Simulation summary

monoclinic S3 Se1 Sn1 Ti1 in Pm, at a pressure of 4 GPa by PBEsol+DMFT => calculated band gap 0.00 eV
rhombohedral Cs2 O3 Sn2 in R-3m by LDA => lowest optical phonon at the zone centre (negative if imaginary) 41.64 cm⁻¹
MnFe2Pt in I4/mmm by PBEsol (remark: not the ground state) => volume 12.8 Å³ per atom
orthorhombic C1 Ge2 Si2 Zr1 in Imm2 by r2SCAN => lowest optical phonon at the zone centre (negative if imaginary) 54.90 cm⁻¹
rhombohedral Al1 As3 Ga3 Sb1 in R3m by HSE06 => calculated smallest direct gap 0.677 eV, hole mass (harmonic mean over directions) 0.160 m_e
MgSO4 in F-43m by r2SCAN => energy of formation -2.11 eV per atom [experimental value: MgSO4 (orthorhombic): formation enthalpy = -1284.9 kJ/mol (298 K)]
moissanite-6H (SiC), at a pressure of 7.5 GPa by PBEsol => lowest optical phonon at the zone centre (negative if imaginary) 139.8 cm⁻¹, mean lattice thermal conductivity at 300 K 428.8 W/(m K), lattice thermal conductivity across the c axis at 300 K 486.5 W/(m K), lattice thermal conductivity along the c axis at 300 K 313.4 W/(m K), mean lattice thermal conductivity at 300 K with a single isotope of each element 490.6 W/(m K) [experimental value: SiC (6H, P63mc) at ambient pressure: thermal conductivity = 4.9 W/(cm K) (300 K), thermal conductivity = 4.9 W/(cm K) (in the basal plane, 298 K), thermal conductivity = 273 W/(m K) (single crystal, along c, 300 K, semi-insulating)]
rhombohedral Er2 In2 S1 in R-3m by SevenNet-l3i5 (machine-learned potential) => shear modulus (Hill average) 10.16 GPa, Young's modulus (Hill average) 28.94 GPa, elastic constant C11 79.71 GPa, elastic constant C12 39.29 GPa, elastic constant C13 54.78 GPa, elastic constant C33 145.3 GPa
tetragonal As5 B1 Ga4 in I-4m2 by HSE06 => calculated band gap 1.27 eV
1T-TiSe2 by HSE06+D3(BJ) => lowest optical phonon at the zone centre (negative if imaginary) 152.3 cm⁻¹
monoclinic Ac1 K2 La1 Te4 in P2/m by r2SCAN => volume 40.5 Å³ per atom
rhombohedral Cl6 Ge1 Na2 Sn1 in R3 by PET-MAD-S 1.6 (machine-learned potential) => volume 30.5 Å³ per atom
monoclinic Mo1 Ta1 W2 in C2/m by HSE06 => volume 16.1 Å³ per atom
rock-salt ZrN in Fm-3m, uniaxial strain ∥ [001]: -2.4% by PET-OMat-S (machine-learned potential) => volume 12.0 Å³ per atom [experimental value: unstrained ZrN (Fm-3m): volume = 11.99 Å³/atom (diffraction)]
trigonal Cu2 Hf1 Sc2 in P-3m1, fixed Sc2HfIr2 cell by PBEsol => density of states within about 0.2 eV of the Fermi level 1.220 states/eV per atom, Drude plasma energy (mean over directions) 2.575 eV, Drude plasma energy (in the basal plane) 2.672 eV, Drude plasma energy (along c) 2.369 eV, resistivity times mean free path, ρλ (mean over directions) 17.33 10⁻¹⁶ Ω m², resistivity times mean free path, ρλ (along c) 20.52 10⁻¹⁶ Ω m²
NiSnO3 in R-3, -0.75% uniaxial strain along [11-20] by HSE06 (remark: without LO-TO splitting) => top optical phonon 651 cm⁻¹
rhombohedral As1 Ga5 P1 Sb3 in R3m, under biaxial strain of +0.8% in the (10-10) plane by PET-OMAD-S (machine-learned potential) => energy relative to the unstrained cell 1.080 meV/atom, mean in-plane stress, positive in tension 0.848 GPa
orthorhombic Ga1 In3 S4 in Cmcm by PBEsol (remark: without LO-TO splitting) => top optical phonon 354 cm⁻¹
orthorhombic Cd2 Mg1 S2 Se1 in Imm2 by PBEsol+D3(BJ) => energy of formation -0.84 eV per atom
RbNa2H3 in Immm, +1.5% uniaxial strain along [001] by mBEEF => volume 19.2 Å³ per atom
trigonal F3 Fr1 K2 in P-3m1, [0001] axis strained by +2.4%, remaining dimensions unchanged by PBEsol => static permittivity 8.9
hexagonal Co3 Si1 in P63/mmc, [0001] axis strained by +2.4%, remaining dimensions unchanged by PBEsol (remark: without LO-TO splitting) => top optical phonon 348 cm⁻¹
tetragonal Cd2 Hg1 Mg1 S4 in I-42m, under biaxial strain of +0.5% in the (001) plane by PBEsol => volume 24.3 Å³ per atom
tetragonal Ni1 Ta1 in P4/nmm by PBEsol => volume 14.1 Å³ per atom